monoclinic copper(II) fluoride (001), 11.7 Å film by PBE -> computed VBM–CBM gap 0.00 eV
Ti2CN (100) in No. 59, 9.0 Å film by PBEsol -> computed VBM–CBM gap 0.00 eV
tetragonal barium titanate by GLLB-SC -> computed VBM–CBM gap 3.83 eV; vs observed: band gap 3.2 eV (tetragonal, approximate)
KNa3Ba2Sn2O8 in P1 by PBE+D3(BJ) -> computed VBM–CBM gap 1.42 eV
Co2VTiSi2 (010) in No. 11, 7.3 Å film by PBEsol -> computed VBM–CBM gap 0.00 eV
SnPbSSe (11-20) in No. 160, 8.4 Å film by HSE06@PBE -> computed VBM–CBM gap 1.40 eV
AuCuIn4 in I422, (100) surface, 13.6 Å film by PBEsol -> computed VBM–CBM gap 0.00 eV
SnZrS4 in No. 74 by HSE06 -> computed VBM–CBM gap 1.07 eV
VBGe2 in P3m1 by PBEsol -> computed VBM–CBM gap 0.00 eV
bismuth selenochloride (001) in No. 62, 7.5 Å film by HSE06@PBE -> computed VBM–CBM gap 2.55 eV
Nb2O5 in P21/m, sheet, 1 layer by PBE -> computed VBM–CBM gap 2.83 eV; vs observed: Nb2O5 (phase not stated): band gap 3.4 eV (n-type)
BiSb3S3Te3 in Cm by HSE06@PBE -> computed VBM–CBM gap 0.32 eV
ordered InTe0.5S0.5 (100) in No. 31, 8.4 Å film by PBEsol -> computed VBM–CBM gap 0.90 eV
ordered MoSe1.5Te0.5 in No. 26, 2D sheet, 1 layer by HSE06@PBE -> computed VBM–CBM gap 1.84 eV; vs observed: MoSe1.5Te0.5 (alloy, P63/mmc): optical gap 1.42 eV (1 layer, photoluminescence peak)
TlRbTe in No. 62 by PBEsol -> computed VBM–CBM gap 1.14 eV
zirconium silicon telluride (100) in No. 129, 20.4 Å film by r2SCAN -> computed VBM–CBM gap 0.00 eV
MoTaNb2S4Se4, 2D sheet by PBE+SOC -> computed VBM–CBM gap 0.00 eV
HgMg2 (100) in No. 62, 12.2 Å film by LDA -> computed VBM–CBM gap 0.00 eV; vs observed: bulk HgMg2 (phase not stated): band gap 0 eV (a metal, no gap)
rhodium silicide, film with its surfaces parallel to the (010) planes, about 9 Å thick, with Ir for the outermost Rh by PBE -> computed VBM–CBM gap 0.00 eV
VNbMn2O7 in No. 8 by PBE -> computed VBM–CBM gap 0.46 eV
alpha-Ga2O3 in R-3c, (0001) surface, 4.5 Å film by PBEsol -> computed VBM–CBM gap 2.40 eV; vs observed: bulk Ga2O3 (α, corundum, R-3c): band gap 5.1 eV
fluorite cadmium fluoride by PBE0@PBE -> computed VBM–CBM gap 5.93 eV; vs observed: band gap 7.8 eV (an indirect gap, at an unstated temperature)
In5GaTe3Se3, sheet by rSCAN -> computed VBM–CBM gap 1.77 eV
ordered AlP0.5As0.5 (11-20) in No. 160, 17.9 Å film by HSE06 -> computed VBM–CBM gap 1.69 eV